First-principles data

Mo$_{2}$Ta$_{5}$ (100) in No. 139, t$_{film}$ = 4.8 Å by EAM (force field) -> specific surface energy 2.43 J m⁻²
ZnCN$_{2}$ in No. 122 by hybrid DFT (HSE06) -> computed VBM–CBM gap 4.86 eV; vs experiment: band gap 4.32 eV (indirect gap)
Al$_{4}$GaAs$_{3}$Sb$_{2}$ in No. 119, As$_{\mathrm{Sb}}^{0}$ defect, cell size N$_{atoms}$ = 30 by sX-LDA -> computed widest band gap in the vicinity of the Fermi level 1.230 eV, computed ε(lowest unoccupied) − ε(highest occupied) 1.230 eV
SnMgPAs (010) in No. 9, t$_{film}$ = 4.2 Å by hybrid DFT (HSE06) -> mean distance to the closest neighbouring atom 2.448 Å, vertical distance between the film's topmost and bottommost nuclei 2.757 Å, closest atom–atom distance 2.392 Å
IrPd2Te6 in P-31m, neutral Te vacancy, 27-atom cell, from the pure elements by DFT-PBEsol -> energy of formation 2.12 eV
ZrGe2N4 in R3m, Ga substituting for Ge (3-fold site), 1 in 8 by hybrid DFT (HSE06) (remark: doubtful: the moment doesn't fit the electron count, so bands are partly filled on this k-mesh) -> computed widest band gap in the vicinity of the Fermi level 2.235 eV, computed ε(lowest unoccupied) − ε(highest occupied) 0.000 eV, net spin magnetisation per cell 0.750 μB, maximum site-projected spin moment 0.059 μB
HfGaAlMgO$_{6}$ in No. 146 by DFT-PBEsol (remark: doubtful) -> m$_{h}$* (harmonic average over directions) 2.681 m_e
Ga$_{4}$CaO$_{7}$ in No. 15, P$_{\mathrm{Ga}}$ defect (site 2 of 2), 1 out of 8 by r2SCAN+D3(BJ)-ATM -> computed widest band gap in the vicinity of the Fermi level 2.301 eV, computed ε(lowest unoccupied) − ε(highest occupied) 2.301 eV
Au$_{4}$Nb (101) in No. 139, t$_{film}$ = 11.4 Å by hybrid DFT (HSE06) -> E$_{vac}$ − E$_{F}$ 4.75 eV
HfScTe$_{4}$ in No. 10, atomically thin sheet, 2-layer by r2SCAN+D3(BJ) -> cleavage energy E$_{cl}$ 0.43 J m⁻²
Al$_{2}$Si$_{2}$P$_{3}$Br$_{3}$ in No. 157, atomically thin sheet, 4-layer by HSE06+D3 -> cleavage energy E$_{cl}$ 0.17 J m⁻²
CuAuRh$_{2}$Mg$_{4}$ in No. 166, Vac$_{\mathrm{Rh}}^{0}$ defect, cell size N$_{atoms}$ = 32 by HSEsol -> average DOS within approximately ±0.4 eV of the Fermi level 0.326 states/eV per atom